First-principles data

cesium cadmium chloride [P63/mmc, No. 194] by PET-MAD-S 1.6 (machine-learned potential) => average volume per atom 30.6 Å^3/atom [observed: CsCdCl3 (Pm-3m): volume = 28.12 Å³/atom (diffraction)]
Sr2PtH4 [I4/mmm] by r²SCAN => average volume per atom 14.7 Å^3/atom
ScIr2RhB2 [Cmmm] by GGA-PBEsol => average volume per atom 12.6 Å^3/atom
O3-sodium cobalt oxide, +1% biaxial strain parallel to (0001) by GGA-PBEsol => average volume per atom 9.4 Å^3/atom
Y2Cu2GeSn [P3m1, No. 156] by SCAN => average volume per atom 19.8 Å^3/atom
In2Ga2N3As [Pmm2, No. 25], +3.6% biaxial strain parallel to (010) by GFN1-xTB (tight binding) => average volume per atom 17.7 Å^3/atom
IrAgSn4 [P4/mmm, No. 123] by r²SCAN => average volume per atom 23.4 Å^3/atom
Ga5PAs3Sb [Imm2] by SCAN+rVV10 => average volume per atom 23.1 Å^3/atom
SrNbNO2 [I4cm, No. 108], -0.5% [110] uniaxial strain by GGA-PBEsol => average volume per atom 13.0 Å^3/atom
Mg4ZnS5 [R3m, No. 160] by r²SCAN => average volume per atom 22.0 Å^3/atom
B20 ruthenium monosilicide, -3% biaxial strain parallel to (111) by r²SCAN => average volume per atom 12.5 Å^3/atom
Y3HfAl8 [P3m1] by BEEF-vdW => average volume per atom 19.5 Å^3/atom
Na2PbGeSe4 [Cm, No. 8] by r2SCAN+rVV10+SOC => average volume per atom 24.8 Å^3/atom
RuRhAu2 [F222] by OFR2 => average volume per atom 15.2 Å^3/atom
MgPt2In [I4/mmm], +1.5% biaxial strain in the (001) plane by LDA => average volume per atom 16.1 Å^3/atom
Ge2BiGaTe5 [Cm, No. 8] by PET-OMat-S (machine-learned potential) => average volume per atom 32.7 Å^3/atom
Zn6SSe5 [P3m1, No. 156] by r²SCAN => average volume per atom 22.2 Å^3/atom
rhombohedral lanthanum ferrite [R-3c, No. 167] by GGA-PBEsol (remark: doubtful) => average volume per atom 11.2 Å^3/atom [observed: LaFeO3 (Pnma): volume = 12.11 Å³/atom (diffraction)]
Rh5Ag [P4/mmm, No. 123], at a pressure of 4 GPa by HSE => average volume per atom 13.9 Å^3/atom
SrAg2SiSTe3 [Cm, No. 8] by r²SCAN => average volume per atom 29.5 Å^3/atom
CaGa2Se4 [P-42m] by TM => average volume per atom 28.5 Å^3/atom [observed: CaGa2Se4 (Fddd): volume = 25.00 Å³/atom (diffraction)]
Ba3In2As3P [C2, No. 5], at a pressure of 2 GPa by r²SCAN => average volume per atom 30.6 Å^3/atom
BaTeSe2 [P4mm] by PET-OMAD-S (machine-learned potential) => average volume per atom 30.2 Å^3/atom
Ba6SrCa2Zn3 [Cmm2], -1.5% biaxial strain in the (001) plane by GGA-PBEsol => average volume per atom 39.5 Å^3/atom